Simulation summary

LaMgAl2 [#63] was studied in r2SCAN, where its density ρ equals 3.82 g/cm3, its formation energy with respect to competing phases equals 88 meV per atom, its E_coh equals 3.52 eV atom⁻¹ and its electronic DOS g(E_F) equals 0.63 per eV per atom.
LiMn2Ge [#129] was studied in r2SCAN, where its maximum local moment m_max equals 3.87 μ_B, its magnetisation μ_0M equals 0.00 T, its absolute DOS spin polarization at E_F equals 0.0 % and its FM stabilisation energy against the most favourable competing order equals -81 meV per magnetic atom.
Within PBE, CuBS2 [#115] is found to have a volume of 14.3 Å³ per atom.
Within PBE, Ba2ScReO6 [#225] is found to have a volume of 13.8 Å³ per atom.
When NaBi (P4/mmm) is measured, the formation enthalpy is -63.5 kJ/mol, or -0.329 eV/atom (powder). Within r2SCAN, NaBi [P4/mmm] is found to have a formation energy from the elements of -0.39 eV atom⁻¹.
Within r2SCAN, Mn3Pt2Sn2 [#122] is found to have a calculated VBM–CBM gap of 0.00 eV.
Within PBE, LiNbO3-type magnesium metatitanate is found to have a net magnetic moment μ of 0.00 μ_B/atom.
Ba3SiO [Pnma] was studied in r2SCAN, where its density ρ equals 4.90 g/cm3, its formation energy with respect to competing phases equals -28 meV per atom and its E_coh equals 4.13 eV atom⁻¹.
Sr2CrOsO6 [#87] (transition: Curie) was studied in PBE force theorem, mean field, where its mean-field Curie temperature from the magnetic force theorem equals 896 K.
Within r2SCAN+U, CsFe2F7 [#51] is found to have a formation energy from the elements of -2.76 eV atom⁻¹.
pyrargyrite silver thioantimonite [#161] was studied in r2SCAN, on the structure from r2SCAN+rVV10, where its r2SCAN electronic dielectric constant ε_∞ equals 8.54.
Sc2ZnIn [#225] was studied in r2SCAN, where its density ρ equals 5.48 g/cm3, its formation energy with respect to competing phases equals 23 meV per atom, its E_coh equals 3.44 eV atom⁻¹ and its electronic DOS g(E_F) equals 0.76 per eV per atom.
SrNiPd4As3 [#63] was studied in r2SCAN, where its calculated VBM–CBM gap equals 0.00 eV.
Within PBEsol, CsCl-type MgPd [#221] (compare: elements) is found to have an electronic band gap from the PBE functional revised for solids (PBEsol) of 0.00 eV.
Within rev-vdW-DF2, ordered KSn0.5Ge0.5F3 [#6] is found to have a density ρ of 3.30 g/cm3 and a formation energy with respect to competing phases of 14 meV per atom.
ZnFeTi2O6 [#1] was studied in r2SCAN+U (remark: the magnetic order is undecided), where its net magnetic moment μ equals 0.00 μ_B/atom.
Within a learned potential, on a structure that the potential relaxed and DFT didn't, LiMgGaH6 [#102] is found to have an equilibrium volume V_0 from ML force field relaxation only (no DFT relaxation) of 8.84 Å³ per atom, an E_f (MLIP energy and geometry, not DFT-relaxed) of -0.075 eV atom⁻¹ and a MLIP energy above competing phases (MLIP-relaxed structure, no DFT relaxation) of 123 meV per atom.
Re2Co21B6 [#225] was studied in r2SCAN, where its formation energy from the elements equals -0.10 eV atom⁻¹.
Within r2SCAN+U+rVV10, Li11Mn2Cl15 [Immm] is found to have a maximum local moment m_max of 4.38 μ_B, a magnetisation μ_0M of 0.00 T and a FM stabilisation energy against the most favourable competing order of -18.9 meV per magnetic atom.
Within r2SCAN, MnRh2Bi [#225] is found to have a maximum local moment m_max of 4.18 μ_B, a magnetisation μ_0M of 1.02 T, an absolute DOS spin polarization at E_F of 13 % and a FM stabilisation energy against the most favourable competing order of 51 meV per magnetic atom.
Within r2SCAN, Li2BaP2 [#139] is found to have a density ρ of 3.54 g/cm3, a formation energy with respect to competing phases of -22 meV per atom and an E_coh of 3.39 eV atom⁻¹.
Within r2SCAN+rVV10, cesium tetraiodogallate [#82] is found to have a density ρ of 4.55 g/cm3, a formation energy with respect to competing phases of -77 meV per atom and an E_coh of 2.64 eV atom⁻¹.
Ba2CaLu2O6 [#139] was studied in r2SCAN, where its net magnetic moment μ equals 0.00 μ_B/atom.
Within r2SCAN, Ca2ZrSi4O12 [#11] is found to have a net magnetic moment μ of 0.00 μ_B/atom.
Mg2Ti3N5 [I41/a] was studied in r2SCAN, where its net magnetic moment μ equals 0.00 μ_B/atom.
CuFeI4 [#121] was studied in r2SCAN+rVV10, where its maximum local moment m_max equals 3.65 μ_B, its magnetisation μ_0M equals 0.00 T and its FM stabilisation energy against the most favourable competing order equals -25 meV per magnetic atom.
Within r2SCAN+U+rVV10, CrXeF6 [P21/c] is found to have a formation energy from the elements of -1.88 eV atom⁻¹.
Within r2SCAN+rVV10, Li2CoS2 [P42/nmc] is found to have a density ρ of 2.79 g/cm3, a formation energy with respect to competing phases of 119 meV per atom and an E_coh of 3.86 eV atom⁻¹.
RaBaSiS4 [Pnma] was studied in r2SCAN+rVV10, where its formation energy from the elements equals -1.82 eV atom⁻¹.
Within the RPA on formation and cohesion (on PBEsol's orbitals), Al2SiO2N2 [#11] is found to have a RPA-calculated E_form of -2.19 eV atom⁻¹ and a RPA cohesive energy of 5.79 eV atom⁻¹.
Within r2SCAN, CaFe2O5 [#15] is found to have a calculated minimum direct band gap of 0.53 eV.
Ac2GeBr2 [#166] was studied in r2SCAN+rVV10, where its formation energy from the elements equals -1.71 eV atom⁻¹.